According to HSE, a 2D form of ordered InSe0.5S0.5 (space group R3m, rhombohedral) (number of layers: 4) has a computed band gap E_g of 1.68 eV.

At the GGA-PBE level, N substituting for O in GaAlO3 (space group R-3) (8.33% N) shows a computed largest spacing between adjacent energy levels near the Fermi level of 2.612 eV and a computed HOMO-LUMO gap of 0.564 eV. Experiment gives GaAlO3 (alloy, R-3c) a band gap of 6.45 eV (film, XPS energy-loss onset).

According to PBE+D3(BJ), the neutral Hf vacancy (site 2 of 2) in Hf3SnS8 (space group P-3m1, trigonal) (cell size N_atoms = 36) (remark: doubtful: the moment doesn't fit the electron count, so bands are partly filled on this k-mesh) has a M_tot per cell of 2.125 μ_B and a largest atomic spin magnetic moment of 0.197 μ_B.

According to GGA-PBEsol, a Pb-on-Na substitution in Na2MgC2O6 (space group R-3, rhombohedral) (1/8 substitution) has a M_tot per cell of 0.998 μ_B and a largest atomic spin magnetic moment of 0.215 μ_B.

According to PET-OMAD-S (machine-learned potential), C40 TaSi2(0001) surface (slab thickness = 10.9 Å) has a γ_surf of 2.26 J m⁻².

At the GGA-PBE level, a neutral Hf-on-Zr antisite in HfZrCN (space group P3m1, trigonal) (cell size N_atoms = 36) shows an electronic DOS in a window of about ±0.4 eV centered on the Fermi energy of 0.304 states/eV per atom.

At the PET-OMat-S (machine-learned potential) level, the (11-20) surface of In3NAs2 (space group P3m1) (6.0 Å film) shows a γ_surf of 0.38 J m⁻².

According to DFT-LDA, ordered Mg0.5Zn0.5O(10-10) surface (space group R-3m, rhombohedral) (slab thickness = 5.2 Å) has an ionization potential of 4.29 eV.

According to PW91, ordered Si0.5Sn0.5 (space group R3m, rhombohedral) (remark: doubtful) has an electronic DOS in a window of about ±0.4 eV centered on the Fermi energy of 0.114 states/eV per atom.

According to GGA-PBEsol, neutral interstitial H in NiS (space group P42/mmc, tetragonal) (supercell size: 32 atoms, chemical potential limit: S-rich) has an energy of formation of -0.25 eV.

At the GGA-PBEsol level, PdPt5Ge3(010) surface (space group Amm2, orthorhombic) (slab thickness = 17.3 Å) shows a work function of 5.06 eV.

According to GGA-PBE, ordered SrHf0.5Ti0.5O3(100) surface (space group I4/m, tetragonal) (slab thickness = 11.3 Å) has a CBM depth below vacuum of 3.08 eV.